Computed values

## samarium tungsten nitride (Sm₂WN₄) [Fddd, no. 70]
DFT-r2SCAN results
remark: 4f moments left out
magnetic moment per atom: 0.00 μB/atom

## K₂V₃O₈ fresnoite
r2SCAN+DMFT at 600 K, paramagnetic results
largest single-axis instantaneous local moment from dynamical mean-field theory: 1.60 μB
largest persistent on-site moment along one axis in the paramagnetic DMFT solution: 0.95 μB

## MgMnO3 [R-3]
DFT-r2SCAN results
μ_0M (r2SCAN): 0.00 T

## MgMnN2 [R-3m]
DFT-r2SCAN results
ΔHf: -0.85 eV per atom

## niobium selenide (Nb₅Se₈) [C2/m, no. 12]
r2SCAN+rVV10 results
mass per unit volume: 6.72 g/cc
signed distance to the hull of all other phases (positive above): 36 meV/atom
atomization energy per atom: 5.26 eV per atom
DOS at EF: 0.28 per eV per atom

## Co₂Ga₃ intermetallic [P3̄m1, no. 164], (112̄0) face
DFT-r2SCAN results
surface energy σ: 1.40 J m⁻²

## LiNbO3-type FeInO₃
r2SCAN+U results
mean atomic volume: 11.3 Å3/atom
expt.: FeInO3 (P63/mmc): volume = 11.67 Å³/atom (296 K, diffraction)

## Ba₃Y₂Cu₂PtO₁₀ [C2/m, no. 12]
DFT-HSE06 results
mean atomic volume: 14.3 Å3/atom
expt.: volume = 14.38 Å³/atom (diffraction)

## copper manganese sulfide (Cu₃Mn₃S₈) [R3̄m, no. 166]
DFT-r2SCAN results
ΔHf: -0.63 eV per atom

## BaMo6Se8 [R-3]
DFT-r2SCAN results
magnetic moment per atom: 0.00 μB/atom

## barium strontium oxide (Ba₂SrO₃) [Immm, no. 71], (101) face
DFT-r2SCAN results
surface energy σ: 0.63 J m⁻²

## calcium niobium oxide (CaNbO₄) [P1̄, no. 2], (110) face
DFT-r2SCAN results
IP: 6.17 eV

## dhcp FeH [P6₃/mmc, no. 194]
DFT-r2SCAN results
ΔHf: 0.07 eV per atom

## Fe2O3 [Ia-3]
PBEsol+DMFT at 600 K results
spectral weight on magnetic ions normalised to the total at the poorer edge of the DMFT energy gap, assigned 0 if there is no gap or a broad band sets it: 40 %

## BaMgPF [P4/nmm, no. 129]
a photovoltaic cell's simulation (drift-diffusion, with HSE06's gap and AMSET on r2SCAN's bands) results
monochromatic cell efficiency η at 638 nm: 0.00 %

## Sc2Au [Pnma], (012) surface
DFT-r2SCAN results
surface energy σ: 1.55 J m⁻²